trigonal barium disilicide in P$\bar{3}$m1, at 2 GPa by OFR2 -> average volume per atom 24.1 Å³ per atom; vs experimental value: BaSi2 (P-3m1) at ambient pressure: volume 25.20 Å³/atom (diffraction)